First-principles data

tetragonal erbium orthophosphate (ErPO4) (space group I4_1/amd, tetragonal) | r2SCAN | volume per atom: 11.6 A^3/atom; vs observed: volume = 11.73 Å³/atom (diffraction)
fcc nickel | r2SCAN | cohesive energy E_coh: 4.63 eV atom⁻¹; vs observed: cohesive energy = 4.44 eV per atom (extrapolated to 0 K)
monoclinic Zn2MoO7Se (space group P2_1, monoclinic) | r2SCANh | calculated energy band gap: 5.13 eV
Heusler GaMnRu2 (space group Fm-3m, cubic) | vdW-DF2 | unit cell dimension a: 6.135 Å; vs observed: a = 5.992 Å (L21, 298 K)
monoclinic Rb4GeP4S12 (space group C2/c, monoclinic) | BLYP | unit cell dimension a: 13.627 Å | unit-cell parameter b: 8.711 Å | unit cell dimension c: 25.026 Å | unit cell parameter beta: 102.77 degrees
wulfenite (PbMoO4) (space group I41/a) | r2SCAN0 | formation energy from the elements: -1.89 eV atom⁻¹; vs observed: formation enthalpy = -1051.9 kJ/mol (wulfenite, 298.15 K)
A15 V3Si (space group Pm-3n) | PBEsol | spin magnetic moment of V: 0.00 μ_B
perovskite KCuF3 (space group I4/mcm) | r2SCAN0 (remark: in its own antiferromagnetic order) | magnetization M: 0.00 Bohr magnetons per atom